B2 VRu (Pm-3m), +3% uniaxial strain along [111] by HISS → volume per atom 13.1 Å³/atom [measured: unstrained VRu (Pm-3m): volume = 13.50 Å³/atom (diffraction)]
Ba$_3$Mg$_2$Cu$_2$P$_4$ (No. 164) by optPBE-vdW → calculated band gap 0.24 eV